LDA predicts that V5W4 (P-3m1) has a V/N of 13.7 Å³/atom.

r2SCAN gives AgInZrSe3 (P21/m) a lowest zone-centre optic mode frequency (negative when imaginary) of 25.30 cm-1.

DD-RSH-CAM gives SiH4 (I-43m) a calculated band gap E_g of 10.69 eV.

Stillinger-Weber (force field) gives wurtzite ZnS (at p = 6 GPa) a V/N of 18.8 Å³/atom. Experiment gives ZnS (P63mc) at ambient pressure a volume of 19.81 Å³/atom (diffraction).

PET-MAD-S 1.6 (machine-learned potential) predicts that B3 In1 P2 Sb2 (P-4m2, tetragonal) has a V/N of 17.9 Å³/atom.

HSE06 gives N1 Ni1 Si1 Sr1 (P4/nmm, tetragonal) a density of states within about 0.2 eV of the Fermi energy of 0.174 states/eV per atom.

rSCAN gives scheelite SrWO4 (remark: doubtful: it includes the strain energy of another functional's geometry) a formation energy of -2.90 eV atom⁻¹. Measurements on it find a formation enthalpy of -1639.7 kJ/mol (tetragonal, 298 K).

PBEsol predicts that Al4 As1 Bi3 (Pmm2, orthorhombic) has a shear modulus (VRH average) of 25.57 GPa, a Hill Young's modulus E_H of 65.20 GPa, a ν_H of 0.275, a longitudinal wave speed c_L in a polycrystal of 3.799 km/s, a transverse wave speed c_T in a polycrystalline solid of 2.116 km/s and an elastic Debye temperature θ_D of 227.2 K.

MACE-MPA-0 (machine-learned potential) gives B2 Cu1 Fe1 (Imm2, orthorhombic) a V/N of 9.4 Å³/atom.

r2SCAN gives Ge1 Mg2 P4 Si1 (I-4, tetragonal) a lowest zone-centre optic mode frequency (negative when imaginary) of 124.1 cm-1.

HSE06 gives In4 O8 Sn1 (C2/m, monoclinic) (-0.8% strain applied along the [001] axis) a calculated band gap E_g of 2.73 eV.

HSE06 gives Cd2MgS3 (P63mc) (remark: doubtful: it includes the strain energy of another functional's geometry) a formation energy of -1.01 eV atom⁻¹.

PET-MAD-S 1.6 (machine-learned potential) predicts that Pb2 S1 Se2 Sn1 (P-3m1, trigonal) (+2% biaxial strain parallel to (10-10)) has a V/N of 28.5 Å³/atom.

PBEsol predicts that O6 Sr1 V2 (C2/m, monoclinic) has a lowest zone-centre optic mode frequency (negative when imaginary) of 92.16 cm-1, a mean high-frequency relative permittivity of 5.072 and a direction-averaged n(0) of 2.252.

MS0 gives Ba1 Cl6 Rh1 (R-3m, rhombohedral) a V/N of 25.8 Å³/atom.

PBEsol predicts that Cs3 F1 O4 S1 (P-43m, cubic) has a shear modulus (VRH average) of 12.02 GPa, a Hill Young's modulus E_H of 31.37 GPa, an elastic stiffness c11 of 42.66 GPa, an elastic stiffness c12 of 18.83 GPa and an elastic stiffness c44 of 12.09 GPa.